When a freestanding sheet of WSeTe (P6₃mc) (2L) is calculated with HSE06@PBE (remark: doubtful), the IP is 4.2 eV. We ran DFT (PBE) on the (11-20) surface of Cs2O (R-3m) (10.7 Å film) and found that its IP is 2.1 eV. We ran DFT (PBE) on the (11-20) surface of CdHgTe2 (P3m1) (9.2 Å film) and found that its IP is 5.1 eV. When the (11-20) surface of Sn4GeSeTe4 (R3m) (6.5 Å film) is calculated with DFT (r2SCAN), the IP is 4.8 eV. We ran DFT (PBEsol) on the (001) surface of Sc3Al2N5 (Immm) (7.6 Å film) and found that its IP is 3.2 eV. We ran LAK on the (0 1 0) GaAl₂Sb₃ surface (Imm2) (d_slab = 19.6 Å) and found that its IP is 4.9 eV. We ran HSEsol on the (1 1 0) InSb surface (d_slab = 9.4 Å) and found that its IP is 5.0 eV. Experiment gives it an ionisation energy of 4.84 eV (single crystal, (110) face, 1x1 surface). When the (1 0 0) YSc₂Al₂N₅ surface (C2/m) (d_slab = 18.4 Å) is calculated with DFT (PBE), the IP is 5.2 eV. When a freestanding sheet of ordered CdI₁.₅Cl₀.₅ is calculated with PBE+D3, the IP is 6.3 eV. When a freestanding sheet of Bi₃SbTe₆ is calculated with DFT (PBE), the IP is 5.3 eV. We ran DFT (PBE) on the (010) surface of HfZrO4 (Pmmn) (8.9 Å film) and found that its IP is 5.1 eV. When a (001) thin film of SiO₂ (roughly 9 angstroms thick) is calculated with SCAN, the IP is 8.5 eV. We ran DFT (PBE) on the (11-20) surface of Ga2Al3P3As2 (R3m) (4.0 Å film) and found that its IP is 5.7 eV. When the (0 0 1) GaNbO₄ surface (C2/m) (d_slab = 18.9 Å) is calculated with DFT (r2SCAN), the IP is 7.2 eV. We ran PBE+D3(BJ) on a freestanding sheet of β-GaS (2L) and found that its IP is 6.0 eV. Experimentally, GaS (P63/mmc) has an ionisation energy of 6.5 eV. We ran HSEsol on the (11-20) 2H-SiC surface (10.8 Å layer with hydrogen surface passivation) and found that its IP is 5.7 eV. When a freestanding sheet of MgSn₅O₆ (Pm) (2L) is calculated with PBE+D3(BJ) (remark: doubtful), the IP is 4.2 eV. We ran DFT (PBE) on a freestanding sheet of AlInGa₄Se₆ (remark: doubtful) and found that its IP is 5.8 eV. We ran DFT (PBE) on the (11-20) SnSi₅ surface (P3m1) (4.0 Å layer with hydrogen surface passivation) and found that its IP is 5.1 eV. We ran DFT (PBEsol) on the (1 1 0) zinc-blende Si₀.₅Ge₀.₅ surface (F-43m) (9.9 Å layer with hydrogen surface passivation) and found that its IP is 4.5 eV. When a freestanding sheet of BiSbSTe₂ (R3m) (3L) is calculated with HSE03 (remark: doubtful), the IP is 6.1 eV. We ran DFT (PBE) on the (11-20) CdZn₄S₄Te surface (R3m) (d_slab = 6.0 Å) and found that its IP is 5.7 eV. When the (11-20) ordered Mg₀.₅Zn₀.₅O surface (P3m1) (d_slab = 6.5 Å) is calculated with DFT (r2SCAN), the IP is 5.9 eV. We ran PBE+rVV10L on the (0 1 0) YIn₂N₃ surface (Immm) (d_slab = 7.2 Å) and found that its IP is 4.1 eV. When the (0 0 1) rock-salt SnSe surface (d_slab = 9.1 Å) is calculated with DFT (r2SCAN), the IP is 4.3 eV. Experiment gives SnSe (orthorhombic (GeS-type, Pnma)) an ionisation energy of 4.92 eV ((100) face, XPS secondary cut-off). When a freestanding sheet of α-SnO (4L) is calculated with PBEsol+D3(BJ), the IP is 4.1 eV. When SnO (P4/nmm) is measured, the ionisation energy is 4.65 eV (film, p-type, measured in air, photoelectron spectroscopy in air). We ran DFT (PBE) on the (11-20) PbS surface (P6₃mc) (d_slab = 8.2 Å) and found that its IP is 4.6 eV. When PbS (Fm-3m) is measured, the ionisation energy is 5 eV (photoemission threshold). When the (0 0 1) ordered Ge₀.₅Si₀.₅O₂ surface (P2₁/c) (d_slab = 7.0 Å) is calculated with DFT (PBEsol), the IP is 7.2 eV. We ran DFT (PBE) on a freestanding sheet of ordered Sn₀.₅Ge₀.₅S₂ and found that its IP is 5.8 eV. When the (0 1 0) Ga₃AlN₃P surface (Cm) (d_slab = 6.7 Å) is calculated with hybrid DFT (HSE06), the IP is 5.9 eV. We ran DFT (PBEsol) on the (11-20) Hf₂CoCuGe₂ surface (R3m) (d_slab = 8.2 Å) and found that its IP is 4.2 eV. When the (11-20) InGaAlSb₃ surface (P3m1) (d_slab = 6.6 Å) is calculated with SCAN, the IP is 4.8 eV.